Computed values

[r2SCAN+U+rVV10] perovskite sodium manganese trifluoride: largest atomic moment = 4.24 μB, magnetisation = 0.00 T, lead of parallel spins over the best other order = -23 meV per magnetic atom
[r2SCAN+rVV10] GdO(OH) (P63mc): largest atomic moment = 6.86 μB, magnetisation = 0.00 T, lead of parallel spins over the best other order = -1.4 meV per magnetic atom
[r²SCAN] orthorhombic NPTa2V (Cmcm): largest atomic moment = 0.80 μB, magnetisation = 0.00 T, size of the spin polarisation at Fermi level = 0.0 %, lead of parallel spins over the best other order = -19 meV per magnetic atom
[r²SCAN] orthorhombic CeSi2 (cerium disilicide) (Cmcm): largest atomic moment = 0.67 μB, magnetisation = 0.00 T, size of the spin polarisation at Fermi level = 0.0 %, lead of parallel spins over the best other order = -19 meV per magnetic atom
[r²SCAN] quadruple perovskite CaCu3Mn4O12 (Im-3): largest atomic moment = 2.42 μB, magnetisation = 0.57 T
[r2SCAN+U] monoclinic Br6CoLiTi (C2) (remark: the magnetic order is undecided): largest atomic moment = 2.67 μB, magnetisation = 0.00 T, lead of parallel spins over the best other order = -3 meV per magnetic atom
[r2SCAN+rVV10] CuFeSe2 (P-42m): largest atomic moment = 3.25 μB, magnetisation = 0.00 T
[r²SCAN] orthorhombic FeLiO4Ti (Imma): largest atomic moment = 3.87 μB, magnetisation = 0.00 T, lead of parallel spins over the best other order = -44 meV per magnetic atom [measured: FeLiO4Ti (spinel, Fd-3m): saturation moment per atom 0.011 μB (not the sample quenched from 1000 C)]
[r²SCAN] hexagonal MnYZn (P-62m): largest atomic moment = 4.12 μB, magnetisation = 0.27 T, size of the spin polarisation at Fermi level = 21 %, lead of parallel spins over the best other order = -75 meV per magnetic atom
[r²SCAN] orthorhombic Co2GaY2 (Immm): largest atomic moment = 1.53 μB, magnetisation = 0.29 T, size of the spin polarisation at Fermi level = 21 %, lead of parallel spins over the best other order = 53 meV per magnetic atom
[r2SCAN+rVV10] rhombohedral BiCeF2Se2 (R-3m) (remark: the magnetic order is undecided): largest atomic moment = 0.96 μB, magnetisation = 0.08 T, lead of parallel spins over the best other order = 0.0 meV per magnetic atom
[r²SCAN] tetragonal PuOF (plutonium oxyfluoride) (P4/nmm): largest atomic moment = 4.37 μB, magnetisation = 0.00 T, lead of parallel spins over the best other order = -60 meV per magnetic atom
[PBE] orthorhombic Br3FeTl (Amm2): largest atomic moment = 3.40 μB, magnetisation = 0.00 T, lead of parallel spins over the best other order = -18 meV per magnetic atom
[r²SCAN] tetragonal Fe2P4Sr (I4/mmm): largest atomic moment = 0.60 μB, magnetisation = 0.00 T, size of the spin polarisation at Fermi level = 0.0 %, lead of parallel spins over the best other order = -6 meV per magnetic atom
[r2SCAN+rVV10] orthorhombic I2Se2TiV (Imm2): largest atomic moment = 2.00 μB, magnetisation = 0.22 T, lead of parallel spins over the best other order = 4 meV per magnetic atom
[r2SCAN+U+rVV10] tetragonal CrSbO4 (chromium antimonate) (P-421m): largest atomic moment = 2.41 μB, magnetisation = 0.00 T, lead of parallel spins over the best other order = -11 meV per magnetic atom
[r²SCAN] tetragonal Al2Ti (P4/mmm): largest atomic moment = 0.24 μB, magnetisation = 0.02 T, size of the spin polarisation at Fermi level = 0.0 %, lead of parallel spins over the best other order = 3 meV per magnetic atom
[PBE] orthorhombic FeLiS2 (Pna21): largest atomic moment = 3.01 μB, magnetisation = 0.00 T, lead of parallel spins over the best other order = -526 meV per magnetic atom
[PBE] hexagonal Ge6LiMn6 (P6/mmm): largest atomic moment = 2.14 μB, magnetisation = 0.80 T, size of the spin polarisation at Fermi level = 29 %, lead of parallel spins over the best other order = 25 meV per magnetic atom
[r²SCAN] tetragonal Cu2Ga3Mn3Ni8 (P4/mmm): largest atomic moment = 3.65 μB, magnetisation = 0.90 T, size of the spin polarisation at Fermi level = 4 %, lead of parallel spins over the best other order = 48.9 meV per magnetic atom
[PBE] monoclinic AuCuO2 (C2/m): largest atomic moment = 0.11 μB, magnetisation = 0.05 T, size of the spin polarisation at Fermi level = 48 %
[r2SCAN+U] monoclinic F2FeKO (Cm): largest atomic moment = 3.80 μB, magnetisation = 0.00 T, lead of parallel spins over the best other order = -267 meV per magnetic atom
[r2SCAN+U] monoclinic K5NiO8Si2 (Cc): largest atomic moment = 0.80 μB, magnetisation = 0.00 T, lead of parallel spins over the best other order = -4 meV per magnetic atom
[HSE06] orthorhombic Fe3Li2O8V (Amm2): largest atomic moment = 3.83 μB, magnetisation = 0.00 T, lead of parallel spins over the best other order = -236.7 meV per magnetic atom
[r²SCAN] cubic ordered Hf0.5Zr0.5Fe2 (F-43m): largest atomic moment = 2.49 μB, magnetisation = 0.96 T, size of the spin polarisation at Fermi level = 6 %, lead of parallel spins over the best other order = 108 meV per magnetic atom
[r2SCAN+U] Mn2O3 (C2/c): largest atomic moment = 3.43 μB, magnetisation = 1.76 T, lead of parallel spins over the best other order = 9 meV per magnetic atom [measured: Mn2O3 (Pbca): ordered moment 4.2 μB (for Mn, 2 K, neutron powder diffraction)]
[PBE] triclinic Li4O5Sb (P-1): largest atomic moment = 0.29 μB, magnetisation = 0.12 T, size of the spin polarisation at Fermi level = 100 %, lead of parallel spins over the best other order = 7 meV per magnetic atom
[r2SCAN+U] orthorhombic CoF3He (Cmmm): largest atomic moment = 3.13 μB, magnetisation = 0.00 T, lead of parallel spins over the best other order = -236 meV per magnetic atom
[r2SCAN+U] FeH2B2O5 (Cm): largest atomic moment = 3.45 μB, magnetisation = 0.00 T, lead of parallel spins over the best other order = -1 meV per magnetic atom
[r²SCAN] orthorhombic CrFe2Ge2Sn (Cmmm): largest atomic moment = 2.24 μB, magnetisation = 0.73 T, size of the spin polarisation at Fermi level = 12 %, lead of parallel spins over the best other order = 9 meV per magnetic atom
[r2SCAN+U] ScU3O6(OH)6 (R-3): largest atomic moment = 0.88 μB, magnetisation = 0.00 T, lead of parallel spins over the best other order = -8.3 meV per magnetic atom
[r²SCAN] rhombohedral Fe8N7 (R-3m): largest atomic moment = 3.19 μB, magnetisation = 0.00 T, size of the spin polarisation at Fermi level = 0.0 %, lead of parallel spins over the best other order = -404 meV per magnetic atom